DFT results

## Fe2P-type Pt2Ge
r²SCAN results
formation energy: -0.4 eV per atom

## Hf3Sn in I4/mmm
r²SCAN results
formation energy: -0.3 eV per atom

## Heusler Pd2MnSb
r²SCAN results
formation energy: -0.4 eV per atom

## monoclinic Ba2MnO3 in C2/c
r²SCAN results
formation energy: -2.6 eV per atom

## Y2Mg3In3 in Pmmm
r²SCAN results
formation energy: -0.4 eV per atom

## Hf4ZnC2N in P63/mmc
r²SCAN results
formation energy: -1.1 eV per atom

## triclinic Cs2PbO2 in P-1
r²SCANh results
formation energy: -1.4 eV per atom

## monoclinic Bi4MgS7 in Cm
r²SCAN+rVV10 results
formation energy: -0.6 eV per atom

## rhombohedral ZrNbC2 in R-3m
GGA-PBEsol results
formation energy: -0.8 eV per atom

## B2 CoAl in Pm-3m
GGA-PBEsol results
formation energy: -0.6 eV per atom
observed: formation enthalpy -108 kJ/mol (give or take 0.03, by calorimetry, though another measurement gave -0.694 eV)

## triclinic AgCd3InS5 in P1
r²SCAN results
formation energy: -0.7 eV per atom

## hexagonal Ba2RhPd in P6_3/mmc
rev-vdW-DF2 results
formation energy: -0.3 eV per atom

## V5SiB2 in I4/mcm
r²SCAN results
formation energy: -0.8 eV per atom

## LiY3Te4 in I4/mmm
GGA-PBEsol results
formation energy: -1.4 eV per atom

## cubic boron arsenide
r²SCAN results
formation energy: -0.1 eV per atom

## tetragonal HfTe4 in P4/mcc
optB86b-vdW results
formation energy: -0.5 eV per atom